- Sr2Cu3O5 in Cmmm: SevenNet-0 (machine-learned potential) atomic volume 13.6 Å3/atom
- MoNb2TaS8 in P-6m2: rev-vdW-DF2 atomic volume 19.0 Å3/atom
- Ag2GeS3 in Cmc21, -3.6% uniaxial strain along [010], other dimensions held: SOGGA calculated electronic band gap 0.51 eV [measured: unstrained Ag2GeS3 (Cmc21): band gap 1.98 eV (optical absorption edge)]
- Pd3Co3FeMn in P4mm, on the lattice of MnFeCo3Ni3: DFT-PBEsol average nearest-neighbor distance ⟨dNN⟩ 2.374 Å, average of the 12 shortest interatomic distances from the Pd site 2.521 Å
- BiCu2Ba2As in P-6m2, at 0.5 GPa: DFT-r2SCAN ΔV/V0 -0.997 %
- Al2MnV in P4/mmm: OFR2 (remark: doubtful: it includes the strain energy of another functional's geometry) E_form -0.27 eV atom⁻¹
- rhombohedral potassium niobate in R3m, +1.5% shear strain between [11-20] and [1-100]: DFT (LDA) average electron effective mass 0.40 m₀
- RhRu6 in R-3m: DFT-r2SCAN E_form 0.09 eV atom⁻¹